DFT results

monoclinic Ba₃RhZn₃ (C2/m) was studied in r2SCAN meta-GGA, where its volume equals 30.3 Å³/atom.

orthorhombic WRh (Pmma) was studied in r2SCAN meta-GGA, where its volume equals 14.6 Å³/atom.

In experiments on LaTaO4 (Cmc21), the volume is 13.61 Å³/atom (diffraction). Within r2SCAN meta-GGA, orthorhombic LaTaO₄ (Pbcm) is found to have a volume of 13.8 Å³/atom.

Within r2SCAN+rVV10, monoclinic Cs₂SeS (P2₁/c) is found to have a volume of 39.4 Å³/atom.

Within r2SCAN meta-GGA, orthorhombic FeCoNi₃ (Cmcm) is found to have a volume of 10.8 Å³/atom.

Ni2Pd (I41/amd) was studied in r2SCAN meta-GGA, where its volume equals 12.2 Å³/atom.

full-Heusler Co₂CrIn was studied in r2SCAN meta-GGA, where its volume equals 13.7 Å³/atom.

Within r2SCAN+rVV10, tetragonal NaAg₈Al₄ (I4/mmm) is found to have a volume of 17.3 Å³/atom.